Computed values

| formula | space group | system | lab value | functional | result |
|---|---|---|---|---|---|
| gamma-InSe | R3m, #160 | ε_biax = -3% in the (0001) plane, all other strains zero | unstrained InSe (rhombohedral, R3m): smallest direct gap = 1.35 eV | HSEsol | theoretical minimum direct band gap 1.515 eV |
| cubic Rb2Se | - | - | - | DFT-PBEsol | theoretical minimum direct band gap 2.164 eV |
| δ-GaSe | P63mc | +2% uniaxial strain along [1-100] | GaSe (P63mc): band gap = 3.5 eV (film, 1 layer, 77 K, scanning tunnelling spectroscopy) | GAM | theoretical minimum direct band gap 0.921 eV |
| Na2TaBiO6 | R3 | - | - | HSEsol | theoretical minimum direct band gap 3.037 eV |
| Cu2CdTiS4 | I-42m | - | - | DD-RSH-CAM+SOC | theoretical minimum direct band gap 2.413 eV |
| Ag1 In1 S4 Zn2 | I-42m, #121 | - | - | mTASK | theoretical minimum direct band gap 2.565 eV |
| Bi2 O2 Se1 | I4/mmm, #139 | at 10 GPa | - | DD-r²SCANH | theoretical minimum direct band gap 2.268 eV |
| Hg1 Mg1 Se2 | I-42d, #122 | - | - | DFT-HSE06 | theoretical minimum direct band gap 1.642 eV |
| Be3Hg2SSe4 | R3m | - | - | DFT-HSE06 | theoretical minimum direct band gap 0.766 eV; orientationally averaged effective hole mass (harmonic average) 0.333 m₀ |
| K2GaH5 | P4/mmm | on the lattice of K2AlH5 | - | HISS | theoretical minimum direct band gap 2.969 eV |
| tetragonal Cu2CdGeSe4 | - | (001) in-plane biaxial strain of -1.2% | unstrained Cu2CdGeSe4 (I-42m): band gap = 1.29 eV (300 K) | GW (G0W0@r²SCAN) | theoretical minimum direct band gap 0.350 eV |
| W3Se2Te4 | P-6m2 | -0.8% uniaxial strain along [0001] | - | MS2 | theoretical minimum direct band gap 0.435 eV |